formula & space group & system & functional & remark & result & experiment \\
\hline
MnFe2Al3 & Cmmm & - & DFT (PBEsol) & - & electronic density of states near the Fermi level (within about 0.2 eV) 0.887 states/eV per atom; spin polarization P close to the Fermi level -67.81 %; largest single-site spin moment (m_max) 2.211 Bohr magnetons & - \\
Co2AgCuAl6 & P3m1 & under 12 GPa & PET-MAD-S 1.6 (machine-learned potential) & - & average volume per atom 13 Å3/atom & - \\
Fe4Pt5Ni & P4/mmm & under 1.5 GPa & DFT (r2SCAN) & - & average volume per atom 14 Å3/atom & - \\
LaMo2SiGeC & P4mm & - & PET-OMat-S (machine-learned potential) & - & heat of formation -0.5 eV atom⁻¹ & - \\
MnRhCoAl & F-43m & - & r2SCAN+rVV10 & - & computed energy band gap 0.0 eV & - \\
Sn5C4O & R-3m & - & r2SCAN+D3(BJ)-ATM & - & average volume per atom 14 Å3/atom & - \\
Ni5Cu & P-6m2 & - & DFT (r2SCAN) & - & total magnetic moment per atom 0.6 μB/atom & - \\
Nb8Sn3AuC4 & Imm2 & at 6 GPa & DFT (PBEsol) & - & electronic density of states near the Fermi level (within about 0.4 eV) 0.486 states/eV per atom & - \\
Si2CN4 & Aea2 & - & DFT (LDA) & - & computed energy band gap 4.3 eV & - \\
Zr3Ru3GeSi2 & P-62m & - & SevenNet-0 (machine-learned potential) & - & heat of formation -0.9 eV atom⁻¹ & - \\
CO2-III & Cmce & - & r2SCAN+D3(BJ)-ATM & - & average volume per atom 14 Å3/atom & CO2 (Pa-3): volume = 14.82 Å³/atom (150 K, diffraction) \\
Ta3N5 & Cmcm & -3% strain applied along the [001] axis & DFT (r2SCAN) & - & maximum first-shell N–neighbour separation r_max 2.267 Å; mean transverse strain ε_trans 0.746 % & - \\
TaNb3N4 & C2/m & - & DFT (r2SCAN) & - & heat of formation -1.3 eV atom⁻¹ & - \\
Cs3Cu2I & P4/mmm & - & MACE-MPA-0+D3(BJ) (machine-learned potential) & - & lowest optical phonon frequency at Γ (imaginary shown as negative) 17.12 cm-1 & - \\
Cu2ZrS3 & P21/m & - & HSE06+D3(BJ) & doubtful: it includes the strain energy of another functional's geometry & heat of formation -1.0 eV atom⁻¹ & - \\
W2Mo2NbCrC6 & Cm & - & DFT (r2SCAN) & - & a-axis lattice constant 5.820 Å; cell length b 5.616 Å; lattice parameter c 7.675 Å; mass per unit volume 10.47 g cm⁻³; mean nearest-neighbour distance 2.156 Å; angle between the a and c axes of the conventional cell 100.9 degrees & - \\